## BiSbTe3 in Cm
PET-OMAD-S (machine-learned potential) results
remark: doubtful: it includes the strain energy of another functional's geometry
formation energy from the elements: -0.12 eV/atom

## rhombohedral LaNi3 in R-3m, no. 166, +1% uniaxial strain along [1-100]
DFT (PBEsol) results
remark: doubtful
mean density of states in a window of roughly ±0.4 eV centred on EF: 0.822 states/eV per atom

## InAlS3 in R32
DFT (PBEsol) results
volumetric mass density: 4.062 g/cm³
average nearest-neighbour interatomic distance: 2.447 Å
cell length a: 6.317 Å
lattice parameter c: 16.89 Å
average distance from the S site to its first coordination shell: 2.466 Å

## cubic AgCuPtSn in F-43m, no. 216
DFT (PBEsol) results
atomic volume: 16.0 Å³ per atom

## orthorhombic Al8CoCuRh2Ru4 in Cmmm, no. 65
SevenNet-l3i5 (machine-learned potential) results
G_VRH: 60.67 GPa
Young's modulus (Voigt–Reuss–Hill average): 164.4 GPa

## orthorhombic B2NP in Amm2, no. 38, at 3 GPa
HSE06@PBE results
calculated minimum direct band gap: 1.596 eV

## SiGe3O8 in Immm, at 6 GPa
DFT (PBEsol) results
atomic volume: 8.8 Å³ per atom

## TaNbP2 in Pmm2, -1% uniaxial strain along [100]
PET-OMat-S (machine-learned potential) results
atomic volume: 16.0 Å³ per atom

## cubic NbNi3 in Pm-3m, no. 221, at 7.5 GPa
DFT (PBE) results
atomic volume: 12.2 Å³ per atom
experimental value: NbNi3 (Pmmn) at ambient pressure: volume 12.44 Å³/atom (diffraction)

## trigonal CNbSiSn in P3m1, no. 156
DFT-LDA results
remark: doubtful: it includes the strain energy of another functional's geometry
formation energy from the elements: 0.80 eV/atom

## MgCdZnO3 in P3m1, +0.5% biaxial strain in the (0001) plane
r2SCAN meta-GGA results
strain-induced change in total energy: 0.311 meV atom⁻¹
average of the two in-plane principal stresses (tension taken as positive): 0.747 GPa

## monoclinic Cd3S2Se2Zn in Pm, no. 6, +1.2% biaxial strain in the (001) plane
DFT (PBEsol) results
harmonic mean of the directional hole effective masses: 0.214 m₀
strain-induced change in total energy: 1.931 meV atom⁻¹
average of the two in-plane principal stresses (tension taken as positive): 1.180 GPa

## orthorhombic O6ScSr2Ta in Pmm2, no. 25, +1% uniaxial strain along [100]
SCAN results
calculated E_gap: 1.70 eV

## orthorhombic Fe3Ni3Si2 in Pmmm, no. 47
DFT (PBE) results
cell length a: 3.447 Å
b lattice parameter: 3.640 Å
lattice parameter c: 7.113 Å
volumetric mass density: 7.438 g/cm³
average nearest-neighbour interatomic distance: 2.467 Å
smallest first-neighbour distance of iron: 2.458 Å

## orthorhombic GePb2Sn3 in Imm2, no. 44
PET-MAD-S 1.6 (machine-learned potential) results
G_VRH: 16.95 GPa
Young's modulus (Voigt–Reuss–Hill average): 44.57 GPa

## GeSi2O6 in C222
r2SCAN meta-GGA results
remark: doubtful: it includes the strain energy of another functional's geometry
formation energy from the elements: -2.59 eV/atom